1. In2NSb (space group R3m): PBEsol (remark: doubtful) mean Fermi velocity 4.989 10⁵ m/s
2. cubic CdSe (space group F-43m), (001) biaxial strain, ε = +1.6%: vdW-DF-cx volume 29.0 Å³ per atom; vs expt.: unstrained CdSe (P63mc): volume = 28.05 Å³/atom (diffraction)
3. cristobalite-type BPO4: PBEsol calculated band gap 7.27 eV
4. Ta2RuN3 (space group P-62m): r2SCAN+SOC resistivity times mean free path, ρλ (along c) 9.457 10⁻¹⁶ Ω m²
5. zinc-blende InP: GW (G0W0 from PBE) calculated smallest direct gap 1.184 eV; vs expt.: band gap = 1.35 eV (cubic (-43m))
6. Pt2Ga3 (space group P-3m1): PBE density of states within about 0.2 eV of the Fermi level 0.226 states/eV per atom
7. rock-salt YBi (space group Fm-3m): LDA calculated band gap 0.00 eV; vs expt.: band gap = 0 eV (metallic, no gap)
8. 3R-AgInO2: HSE06@PBE calculated band gap 1.56 eV; vs expt.: band gap = 2.0 eV
9. InGaAlP3 (space group P3m1): PBE hole mass (harmonic mean over directions) 0.248 m_e
10. antifluorite Mg2Si, uniaxial strain ∥ [001]: +3%: HSE03 calculated band gap 0.37 eV; vs expt.: unstrained Mg2Si (Fm-3m): band gap = 0.77 eV (extrapolated to 0 K)
11. GeSiC2 (space group R3m), (11-20) biaxial strain, ε = -2.4%: PBEsol shear modulus (Hill average) 155.4 GPa, Young's modulus (Hill average) 376.0 GPa, energy relative to the unstrained cell 20.89 meV/atom, mean in-plane stress, positive in tension -12.36 GPa, Poisson's ratio (Hill average) 0.210, longitudinal speed of sound in a polycrystal 9.519 km/s
12. ZB GaAs: PET-OMat-S (machine-learned potential) mean lattice thermal conductivity at 300 K 31.44 W/(m K), mean lattice thermal conductivity at 300 K with a single isotope of each element 32.06 W/(m K); vs expt.: thermal conductivity = 46 W/(m K) (typical value)
13. cubic CdF2, 9 GPa: PBEsol volume 12.2 Å³ per atom; vs expt.: CdF2 (Fm-3m) at ambient pressure: volume = 13.03 Å³/atom (diffraction)
14. 3C-SiC (space group F-43m), uniaxial ε_[001] = +2%, ε_⊥ = 0: GFN1-xTB (tight binding) electron effective mass 0.44 electron masses; vs expt.: unstrained SiC (zincblende, F-43m): electron mass = 0.31 m_e
15. NaNCO (space group R3m): PBE volume 15.1 Å³ per atom; vs expt.: volume = 13.93 Å³/atom (diffraction)
16. h-ScN: PET-OMAD-S (machine-learned potential) shear modulus (Hill average) 77.11 GPa, Young's modulus (Hill average) 199.8 GPa, highest zone-centre vibration of the computed cell 620.4 cm⁻¹, Poisson's ratio (Hill average) 0.296